Ca3Ga2N4 [C2/c, #15] / DFT (r2SCAN) / mass per unit volume 4.27 g/cm3 / energy relative to competing phases -37 meV per atom / atomization energy per atom 4.38 eV atom⁻¹ [experiment: density = 4.211 g/cm³ (α, monoclinic, X-ray density)]
HgCdS2 [I-42d], (100) surface / r²SCAN+rVV10 / surface energy 0.51 J m⁻²
Zr2PbC MAX phase / DFT (PBEsol) / average volume per atom 18.2 Å³ per atom
Li2BaTe2 [Pnma] / DFT (r2SCAN) / shear modulus 18 GPa / Young modulus 44 GPa
Sc3MgPt2 [Fd-3m] / DFT (r2SCAN) / magnetization M 0.00 Bohr magnetons per atom
GeAs4Se7 [P-3m1, #164], As on the Ge site / the study of a defect (r²SCAN+rVV10, against HSE06's band edges) / formation energy of the defect with the Fermi level at mid-gap, under growth conditions that favour it 0.04 eV
Hf6IrN4 [Cmcm], neutral N vacancy / DFT (r2SCAN) / change in net magnetic moment per vacancy 0.00 Bohr magnetons
HfZn [Pm-3m], (110) surface / DFT (r2SCAN) / surface energy 1.97 J m⁻²
rubidium trifluoromethanolate [P21/c, #14] / r²SCAN+rVV10 / formation energy per atom -2.18 eV atom⁻¹
WCd11As24 [C222, #21] / r²SCAN+rVV10 / calculated E_gap 0.00 eV
Sr3AlSbO7 [I4mm, #107] / hybrid DFT (HSE06) / calculated direct gap E_g^dir 3.45 eV
Sc2Pd3Ag3 [P63/mmc] / DFT (r2SCAN) / shear modulus 40 GPa / Young modulus 108 GPa
BiAsSe3 [R3m, #160] / HSE06+D3 / magnetization M 0.00 Bohr magnetons per atom
calcite-type indium orthoborate / r²SCAN+rVV10 / formation energy per atom -2.34 eV atom⁻¹
A15 V3Pd [Pm-3n, #223], (321)-oriented surface / DFT (r2SCAN) / surface energy 2.54 J m⁻²
Mn16TiSi15O48 [P1, #1], (11-1)-oriented surface / DFT (r2SCAN) / surface energy 0.82 J m⁻²
kagome-staircase manganese(II) orthovanadate / r²SCAN+U / bulk modulus 113 GPa [experiment: bulk modulus = 106 GPa (high-pressure X-ray diffraction to 12 GPa)]
Hg2CdSeS2 [Cmc21] / DFT (r2SCAN) / formation energy per atom -0.40 eV atom⁻¹
Cd2ZnTe3 [Cc] / an optimally tuned hybrid with spin-orbit coupling / calculated E_gap 1.87 eV
TaSe [P-6m2, #187] / DFT (r2SCAN) / average volume per atom 17.5 Å³ per atom
ScZr3N4 [Pm-3m, #221] / DFT (PBEsol) / mass per unit volume 6.69 g/cm3 / energy relative to competing phases 0 meV per atom / N(E_F) 0.28 per eV per atom
high-temperature clinoenstatite (MgSiO3) [C2/c], neutral Si vacancy / DFT (r2SCAN) / change in net magnetic moment per vacancy 0.00 Bohr magnetons
V6GaSn [Pm-3] / DFT (r2SCAN) / bulk modulus 125 GPa
BaSrHf2O6 [Fm-3m, #225] / DFT (r2SCAN) / average volume per atom 14.3 Å³ per atom